First-principles data

| crystal | symmetry | system | functional | remark | heat of formation [eV atom⁻¹] | measured |
|---|---|---|---|---|---|---|
| ScPb2PS6 | Fm-3m | - | PET-MAD-S 1.6 (machine-learned potential) | - | -0.54 | - |
| Fe2GeO | Cmmm, orthorhombic | - | SCAN | doubtful: it includes the strain energy of another functional's geometry | -0.37 | - |
| Au2PdIn3Sn6 | Cm, monoclinic | - | MACE-MPA-0 (machine-learned potential) | - | -0.10 | - |
| cubic perovskite PbTiO3 | - | initial space group: Pm-3m | GGA-PBE | - | -2.25 | PbTiO3 (P4mm): formation enthalpy = -1195 kJ/mol (298 K) |
| L10 PdZn | P4/mmm, tetragonal | - | GGA-PBE | - | -0.55 | - |
| K3GaP2 | C2/c | - | PET-OMat-S (machine-learned potential) | - | -0.39 | - |
| W4GeSi7 | Amm2, orthorhombic | - | GGA-PBEsol | - | -0.39 | - |
| ZrTaTi6Si8 | Pmm2, orthorhombic | - | GGA-PBEsol | - | -0.57 | - |
| LiCa2ReO6 | Fm-3m | - | r²SCAN | - | -2.47 | - |
| RuGe | F-43m, cubic | - | MACE-MPA-0 (machine-learned potential) | - | 0.48 | - |
| Nb5C6 | P6_3/mcm, hexagonal | - | GGA-PBEsol | doubtful: it includes the strain energy of another functional's geometry | -0.13 | - |
| W3HfS8 | P-6m2, hexagonal | - | PBE+D3(BJ) | - | -1.03 | - |
| BAlN2 | P3m1, trigonal | - | rSCAN | - | -1.16 | - |
| Li4CoZnIn2 | R3m, rhombohedral | - | RPBE | doubtful: it includes the strain energy of another functional's geometry | -0.10 | - |
| Ag2ClI | R-3m | - | GGA-PBE | - | -0.35 | - |
| Pb2Si3C3Sn2 | P3m1, trigonal | - | DFT-LDA | doubtful: it includes the strain energy of another functional's geometry | 0.39 | - |
| ZrTiO4 | P2_12_12, orthorhombic | - | MS2 | doubtful: it includes the strain energy of another functional's geometry | -3.40 | ZrTiO4 (alloy, Pbcn): formation enthalpy = -2024 kJ/mol (298.15 K, oxide-melt solution calorimetry) |
| SbInSe2Te | R3m, rhombohedral | - | SevenNet-0+D3(BJ) (machine-learned potential) | - | -0.33 | - |
| HfNbO4 | P2_1/c, monoclinic | - | GGA-PBEsol | - | -3.07 | - |
| In2Al4N5Sb | P3m1, trigonal | - | optB88-vdW | doubtful: it includes the strain energy of another functional's geometry | -0.96 | - |
| Eu2AlSi6 | C2/m | - | PBE+U | - | -0.27 | - |
| BaHfO2 | R3m, rhombohedral | - | MACE-MPA-0 (machine-learned potential) | - | -2.45 | - |
| Nb3Ti2Si3 | P6_3/mcm, hexagonal | - | PET-OMAD-S (machine-learned potential) | - | -0.76 | - |
| KMgAs | P63mc | - | GGA-PBEsol | - | -0.47 | - |